Computed values

## USr₂N₃Br (space group P4/nmm)
DFT-r2SCAN results
formation energy: -1.59 eV per atom

## RhPS (space group P2₁3)
DFT-HSE06 results
formation energy: -0.96 eV per atom

## InSr₃As₃ (space group Pnma)
DFT-r2SCAN results
formation energy: -1.21 eV per atom

## BN (space group P-6m2)
r2SCAN+D4 results
formation energy: -1.40 eV per atom
measured: BN (hexagonal, P63/mmc): formation enthalpy -254.4 kJ/mol (298 K)

## Ga2I3 (space group R-3)
r2SCAN+rVV10 results
formation energy: -0.39 eV per atom

## ThMg2C2 (space group P-3m1)
HSE06+D3 results
formation energy: -0.11 eV per atom

## BiSI (space group Pmmn)
DFT-r2SCAN results
formation energy: -0.46 eV per atom
measured: BiSI (Pnma): formation enthalpy -120 kJ/mol (at 298 K, by electromotive force measurements)

## TaSeS (space group Pm)
DFT-r2SCAN results
formation energy: -1.07 eV per atom

## YBrCl₄ (space group P2₁/m)
r2SCAN+rVV10 results
formation energy: -1.83 eV per atom

## RbI₂Br (space group Pnma)
r2SCAN+rVV10 results
formation energy: -1.01 eV per atom

## WTaO₅I (space group Cm)
r2SCAN+rVV10 results
formation energy: -2.28 eV per atom

## Ag₂CdO₄C (space group Pmn2₁)
r2SCAN+rVV10 results
formation energy: -0.80 eV per atom